## B2 cobalt monoaluminide
MS2 results
B0: 165 GPa
observed: bulk modulus = 162 GPa (CsCl type)

## rock-salt PbTe (space group Fm-3m)
vdW-DF3-opt2 results
B0: 43 GPa
observed: bulk modulus = 45.6 GPa (rock salt, 0 K, ultrasonic wave velocity in single crystal)

## rock-salt calcium monoselenide (space group Fm3̄m)
RPBE results
B0: 43 GPa
observed: bulk modulus = 51 GPa (equation of state)

## matlockite-type BaClF (space group P4/nmm)
BEEF-vdW results
B0: 36 GPa
observed: bulk modulus = 62 GPa

## cubic cadmium(II) fluoride
PBE0 results
B0: 105 GPa
observed: bulk modulus = 106 GPa

## EuIG (EuIG)
PBE+U results
B0: 132 GPa
observed: bulk modulus = 155 GPa (garnet, single crystal, 298 K, from single-crystal stiffnesses)

## rhombohedral Sb2Te3 (space group R-3m)
r2SCAN+D3 results
B0: 30 GPa
observed: bulk modulus = 30.2 GPa (powder, high-pressure X-ray diffraction)

## dwornikite (NiSO₄·H₂O)
r2SCAN, Reuss's bound, as under hydrostatic pressure results
B0: 65 GPa
observed: bulk modulus = 60 GPa (monoclinic kieserite type (alpha), high-pressure crystallography)